First-principles data

## CaCdCu<sub>4</sub>O<sub>6</sub> in Pmm2, +3% biaxial strain in the (100) plane
hybrid DFT (HSE06) results
calculated E<sub>gap</sub>: 0.00 eV

## Ti<sub>2</sub>FeH<sub>2</sub> in I4/mmm
DFT-PBEsol results
calculated E<sub>gap</sub>: 0.00 eV

## Rb<sub>3</sub>Bi<sub>3</sub>Te<sub>2</sub>SSe<sub>3</sub> in Cm
hybrid DFT (HSE06) results
calculated E<sub>gap</sub>: 1.61 eV

## WSeS in P-3m1, 4 + 4 superlattice
r2SCAN+D3(BJ) results
calculated E<sub>gap</sub>: 0.83 eV
experimental value: WSeS (P3m1): optical gap = 1.9 eV (film, 1 layer, 0 K, photoluminescence)

## Sc<sub>3</sub>ZnAl<sub>2</sub> in P4/mmm
optPBE-vdW results
calculated E<sub>gap</sub>: 0.00 eV

## hydrogen bromide phase III, at 1 GPa
GW (G₀W₀@PBE) results
calculated E<sub>gap</sub>: 7.14 eV

## LiTlSSe in Cc
DFT (r2SCAN) results
calculated E<sub>gap</sub>: 1.28 eV

## ordered Mg<sub>0.5</sub>Zn<sub>0.5</sub>O in R-3m
DFT (r2SCAN) results
calculated E<sub>gap</sub>: 3.36 eV
experimental value: Mg0.5Zn0.5O (alloy): band gap = 4.5 eV (film, metastable solid solution)

## wolframite-type MgWO4 in P2/c, -2% biaxial strain in the (001) plane
hybrid DFT (HSE06) results
calculated E<sub>gap</sub>: 4.98 eV
experimental value: MgWO4 (P2/c): optical gap = 4.17 eV (at an unstated temperature, by ultraviolet–visible spectroscopy, on a sample made by solid-state reaction)

## Cd<sub>2</sub>Hg<sub>2</sub>STe<sub>3</sub> in Pmm2
r2SCANh results
calculated E<sub>gap</sub>: 0.64 eV

## VCr<sub>2</sub>S<sub>6</sub> in P-31m
PBEsol+DMFT results
calculated E<sub>gap</sub>: 0.00 eV

## La3YSc4Sb4 in I4mm, +5.4% shear strain between [001] and [100]
hybrid DFT (HSE06) results
calculated E<sub>gap</sub>: 0.00 eV

## Ti2NbCoIr2Al6 in Amm2
SCAN results
calculated E<sub>gap</sub>: 0.00 eV

## MgTiO3 in R3c, on the lattice of MgSnO3
hybrid DFT (HSE06) results
calculated E<sub>gap</sub>: 4.96 eV
experimental value: unstrained MgTiO3 (R-3): band gap = 3.7 eV (298 K)

## AlAsGeSe in P3m1, on the lattice of AlAsSiSe
mTASK results
calculated E<sub>gap</sub>: 2.04 eV

## ordered Ga<sub>0.375</sub>Al<sub>0.625</sub>P in R3m
DFT (r2SCAN) results
calculated E<sub>gap</sub>: 1.84 eV